Calculated properties

Formula; Space group; System; Functional; Calculated smallest direct gap [eV]; measured
Cs2POF5; #107; -; AM05; 4.855; -
Ga5P2As3; #5; -; LDA; 0.845; GaAs0.6P0.4 (alloy, F-43m): band gap 1.91 eV (300 K)
La2Zr2O5Se2; #139; at 6 GPa; GGA-PBEsol; 1.553; -
Y2ScInN4; #99; +2% biaxial strain in the (001) plane, other dimensions held; HSE; 1.514; -
zinc-blende AlAs; F-43m; -; HSE; 2.893; smallest direct gap 3.13 eV
YScO4; Cm; +2% biaxial strain in the (010) plane, other dimensions held; SOGGA; 3.333; -
Ga3AlPAs3; #25; +1.5% biaxial strain in the (001) plane, other dimensions held; GGA-PBEsol; 0.806; -
MgAg2SnS4; P-42m; -2% biaxial strain in the (001) plane; SOGGA; 0.473; -
YInCu2Te4; #10; -; GW (G0W0@r²SCAN); 0.261; -
CsCa2TaO5; #71; on the lattice of RbCa2TaO5; GGA-PBEsol; 3.313; -
CaBiAsO6; #149; +1% biaxial strain in the (11-20) plane, other dimensions held; r²SCAN; 2.304; -
ScY3Ga2N6; #156; on the lattice of ScIn3Ga2N6; HSE; 2.986; -
SiTe2 (silicon ditelluride); #72; -; r²SCAN+D3(BJ); 0.511; -
WMo2Se2Te4; P3m1; -2% biaxial strain in the (0001) plane; HSE; 1.144; -
CsCu2BiCl6; R-3; -; RS-DDH; 4.659; -
antifluorite potassium sulfide; -; +3% uniaxial strain along [111]; LDA; 2.328; -